DFT results

* WCl6 [P-31m]: r²SCAN+D3(BJ) volume 25.4 Å³/atom; vs measured: WCl6 (R-3): volume 25.50 Å³/atom (diffraction)
* Al2GeSe [I-42d, No. 122], biaxial ε∥ = -2.4%, (001) plane: optB88-vdW volume 24.3 Å³/atom
* C8H4As2 [P21/c, No. 14]: HSE06+D3(BJ) volume 14.4 Å³/atom
* PtBa4 [Pm-3m, No. 221], biaxial ε∥ = +1.5%, (001) plane: HSE06 hybrid DFT volume 53.8 Å³/atom
* Cu2ZnGeS4 [Pmn21], at 12 GPa: vdW-DF volume 18.0 Å³/atom
* Al6Co5Pt [Cmmm, No. 65], at 2 gigapascals: r2SCAN meta-GGA volume 11.8 Å³/atom
* Mn8Ge [I4/mmm, No. 139]: PET-OMat-S (machine-learned potential) volume 11.2 Å³/atom
* RhCaAs [P42/mmc, No. 131]: DFT (PBEsol) volume 24.0 Å³/atom
* NbTaZnSr3O9 [P3m1, No. 156]: r2SCAN meta-GGA volume 13.0 Å³/atom
* TiAu4 [I4/m], +1% biaxial strain in the (001) plane: HSE06 hybrid DFT volume 17.0 Å³/atom
* AgTi [I41/amd, No. 141]: r2SCAN meta-GGA volume 17.3 Å³/atom; vs measured: AgTi (P4/mmm): volume 17.17 Å³/atom (diffraction)
* C7H8Se [P21, No. 4]: PET-OMat-S+D3(BJ) (machine-learned potential) (remark: doubtful: it relaxed to a cell whose proportions differ from the given one's by over 8%) volume 10.5 Å³/atom
* W4TiNbCN5 [Pm, No. 6]: HSEsol volume 9.9 Å³/atom
* Ti4CN3 [Cmmm], -0.8% uniaxial strain along [010]: DFT (PBEsol) volume 9.4 Å³/atom
* Al2Ba2O5 [P4/mmm, No. 123], at 5 gigapascals: vdW-DF2 volume 13.7 Å³/atom
* ZnCuTe2 [P3m1, No. 156]: SevenNet-l3i5 (machine-learned potential) volume 27.4 Å³/atom
* Ca6Tl2O [Fm-3m]: DFT (PBEsol) volume 26.5 Å³/atom
* infinite-layer NiLaO2: r2SCAN meta-GGA volume 13.1 Å³/atom
* Ta4SnC2As [P-6m2], +0.8% biaxial strain in the (0001) plane: DFT (PBEsol) volume 14.8 Å³/atom
* NiFr2H4 [I4/mmm, No. 139], at 1.5 gigapascals: DFT (PBEsol) volume 20.9 Å³/atom
* SbNiF6 [R-3, No. 148], at 1.5 gigapascals: DFT (PBEsol) volume 13.3 Å³/atom
* Co4Ru2MoNb [Cmmm, No. 65]: DFT (PBEsol) volume 12.3 Å³/atom
* Cr2Sr3O8 [R-3m, No. 166], ε_[0001] = +0.75%, uniaxial: DFT (PBEsol) volume 13.6 Å³/atom; vs measured: unstrained Cr2Sr3O8 (R-3m): volume 13.89 Å³/atom (diffraction)
* K2TeCl4Br2 [I4/mmm, No. 139]: OFR2 volume 29.4 Å³/atom
* AuCuPd6 [P2/m, No. 10]: EAM (force field) volume 14.7 Å³/atom
* ordered MgGe0.5Sn1.5O3 [Cm, No. 8]: MACE-MPA-0 (machine-learned potential) (remark: doubtful: it relaxed to a cell whose proportions differ from the given one's by over 8%) volume 17.8 Å³/atom
* quaternary Heusler MnFeCoGa [F-43m], -0.75% biaxial strain in the (001) plane: MACE-MPA-0 (machine-learned potential) volume 11.8 Å³/atom
* Ga6Mo [Fm-3m, No. 225]: DFT-LDA volume 16.4 Å³/atom
* AgNi7 [Fm-3m, No. 225]: r²SCAN+rVV10 volume 11.2 Å³/atom
* C20Cl14N4 [P-1, No. 2], at 3 gigapascals: rVV10 volume 14.6 Å³/atom
* GaAuF5 [P4/n, No. 85]: r²SCAN+D3(BJ) volume 14.2 Å³/atom
* rhombohedral perovskite lanthanum aluminium oxide, biaxial ε∥ = +2%, (10-10) plane: r2SCAN meta-GGA volume 11.2 Å³/atom; vs measured: unstrained LaAlO3 (R-3c): volume 11.05 Å³/atom (diffraction)